Computed values

| Formula | Symmetry | Case | Method | Remark | Result | measured |
|---|---|---|---|---|---|---|
| ludlockite PbFe₄As₁₀O₂₂ | - | +0.5% biaxial strain parallel to (001) | HISS | not the ground state | calculated E_g 3.17 eV | - |
| CsMgBiBr6 | P-31c | - | GGA-PBEsol | - | orientationally averaged effective hole mass (harmonic average) 4.075 mₑ | - |
| Zr3VSb2As2 | P-6m2 | - | rMS-RPBEl | - | net magnetization 0.21 μB/atom | - |
| C2 N2 Te3 | Pnma, orthorhombic | - | DD-RSH-CAM | - | calculated E_g 2.97 eV | - |
| BaAg2TlSe4 | I-42m | - | PET-OMAD-S (machine-learned potential) | - | elastic stiffness coefficient c44 12.86 GPa; Poisson's ratio (Voigt–Reuss–Hill average) 0.335; longitudinal wave speed c_L in a polycrystal 3.131 km s⁻¹; isotropic aggregate V_S 1.561 km s⁻¹; θ_D from the mean sound velocity 174.3 K | - |
| B1 Ga1 N2 | P4̄m2, tetragonal | +1% axial strain in the [110] direction | PET-MAD-S 1.6+D3(BJ) (machine-learned potential) | - | E(ε) − E(0) 0.820 meV per atom; uniaxial stress (+ tensile, − compressive) 3.230 GPa | - |
| Al1 Fe2 Rh2 Ti2 Zn1 | P4̄m2, tetragonal | - | AM05 | - | net magnetization 0.05 μB/atom | - |
| N4 Ti3 V2 | C2/m, monoclinic | external pressure of 4 GPa | r²SCAN | - | first-shell V bond distance (max.) 2.083 Å; volume change -1.464 % | - |
| Cu7 Pd3 | C2/m, monoclinic | -2.4% axial strain in the [001] direction | DFT-LDA | - | calculated E_g 0.00 eV | - |
| Cd2 S2 Se1 Zn1 | Imm2, orthorhombic | - | vdW-DF | - | formation energy -0.82 eV per atom | - |
| Zr2PtNiSi2 | R3m | - | r²SCAN | - | bulk modulus K 160 GPa | - |
| Ca4 F4 S1 Te1 | Cmmm, orthorhombic | -1.2% axial strain in the [010] direction | GGA-PBEsol | - | median energy of optical transitions 5.724 eV; E(ε) − E(0) 0.913 meV per atom; uniaxial stress (+ tensile, − compressive) -1.212 GPa | - |
| Bi1 Fe2 O8 Sb1 | Immm, orthorhombic | - | PBEsol+DMFT | - | maximum long-time d-shell magnetic moment in the paramagnetic phase 4.700 Bohr magnetons; largest instantaneous d-shell magnetic moment 4.728 Bohr magnetons | - |
| Ge6H16O4P2 | P-1 | - | rVV10 | - | atomic volume 13.3 Å3/atom | - |
| Cd3 Ru2 Y1 | P6/mmm, hexagonal | external pressure of 5 GPa | DFT-LDA | - | density of states within about 0.2 eV of the Fermi energy 0.981 states/eV per atom | - |
| Cs2 F6 Fe1 Rb1 | I4/m, tetragonal | ferromagnetic order | r²SCAN | - | maximum spin magnetic moment on a single atom 4.264 Bohr magnetons | - |
| defect chalcopyrite HgGa₂S₄ | - | - | r²SCAN | - | atomic volume 22.9 Å3/atom | volume = 22.21 Å³/atom (diffraction) |
| Hf4 N4 W1 | I4/m, tetragonal | - | MS2 | - | density of states within about 0.2 eV of the Fermi energy 0.174 states/eV per atom | - |
| Au1 Co6 In4 Ni1 | P3m1, trigonal | - | vdW-DF2 | - | net magnetization 0.60 μB/atom | - |
| Cu1 P2 Si1 | I4̄2d, tetragonal | -2.4% axial strain in the [100] direction | SG4 | - | atomic volume 17.4 Å3/atom | - |
| F5 Na1 | I4₁/amd, tetragonal | external pressure of 10 GPa | r²SCAN | - | volume change -16.82 % | - |
| Mn2SiGe | P21 | +1.6% biaxial strain in the (001) plane | HSE | - | calculated E_g 0.00 eV | - |
| Al1 Co3 Pt1 | Imm2, orthorhombic | - | PBEsol+SOC | - | density of states within about 0.2 eV of the Fermi energy 0.898 states/eV per atom; maximum spin magnetic moment on a single atom 1.625 Bohr magnetons; largest orbital moment magnitude on any atom 0.079 Bohr magnetons | - |
| O8 P2 Te1 | C2/m, monoclinic | - | AK13 | doubtful | orientationally averaged effective hole mass (harmonic average) 1.420 mₑ | - |